hybrid DFT (HSE06) predicts that ordered Sc0.5Ga0.5N (space group P-3m1, no. 164) (same cell size and shape as InGaN2) has an optical absorption threshold at 10 per micron of 2.952 eV, a reflectance at 589 nm of 26.82 %, a n at 589 nm of 3.148, a k at 589 nm of 0.048, a n at 193 nm of 2.875 and a k at 193 nm of 1.770.
AM05 gives Pd3FeB4 (space group Pmm2, no. 25) (up-up-down spin configuration) a calculated band gap of 0.00 eV.
rSCAN gives wurtzite CdS (biaxially strained by +2% in the (10-10) plane) a hole effective mass (harmonic mean over directions) of 0.386 m₀. In experiments on unstrained CdS (wurtzite, P63mc), the hole mass is 0.8 m_e.
DFT (r2SCAN) gives Rb4TeSSe4 (space group Cm, no. 8) (biaxially strained by +1.6% in the (100) plane) a volume per atom of 35.8 Å³ per atom.
MACE-MPA-0 (machine-learned potential) predicts that Nb4Fe5Ge (space group P4/mmm) has a formation enthalpy of -0.07 eV per atom.
SevenNet-l3i5 (machine-learned potential) gives ReLaRb2N4 (space group I-4, no. 82) (remark: doubtful: it relaxed to a cell whose proportions differ from the given one's by over 8%) a volume per atom of 21.7 Å³ per atom.
MACE-MPA-0 (machine-learned potential) gives Sn8PdNiLa4 (space group Cm, no. 8) a volume per atom of 26.9 Å³ per atom.
DFT (r2SCAN) gives InCuSn8 (space group C222) a mass density of 7.163 g/cm³, a mean distance to the closest neighbouring atom of 2.813 Å, a lattice parameter a of 6.542 Å, a b-axis lattice constant of 12.11 Å, a c of 6.604 Å and an average distance from the In site to its 8 nearest neighbors of 3.105 Å.
PET-OMat-S (machine-learned potential) gives Co6RhMo (space group P4/mmm, no. 123) a bulk modulus B of 161 GPa.
SOGGA predicts that Al5RhNb (space group P4/mmm, no. 123) (remark: without LO-TO splitting) has a top zone-centre optical mode of 374 cm-1.
mTASK gives Mg2TeO5 (space group Cmcm, no. 63) a hole effective mass (harmonic mean over directions) of 2.415 m₀ and an optical transition energy (median) of 12.36 eV.
r2SCAN+D3(BJ) predicts that Ta2Hf2SSe7 (space group P3m1, no. 156) has an electronic DOS in a window of about ±0.4 eV centered on the Fermi energy of 0.343 states/eV per atom.
rVV10 gives C12H8N2O4 (space group P-1) (at 4 GPa) a volume per atom of 8.1 Å³ per atom. Measurements on C12H8N2O4 (P-1) at ambient pressure find a volume of 9.78 Å³/atom (298 K, diffraction).
hybrid DFT (HSE06) gives MgSr3Ba4Ge4 (space group Pm, no. 6) (biaxially strained by +2.25% in the (001) plane) a d_max from Ge to its first coordination shell of 3.859 Å and an out-of-plane strain normal to (001) of -2.289 %.
MS2 gives CuSrSF (space group P4/nmm, no. 129) (remark: doubtful) a hole effective mass (harmonic mean over directions) of 1.028 m₀.
MACE-MPA-0 (machine-learned potential) predicts that W2C (space group P-31m, no. 162) (biaxially strained by +2% in the (11-20) plane) has a strain energy Es of 15.79 meV/atom and a mean in-plane normal stress in the tension-positive convention of 9.607 GPa.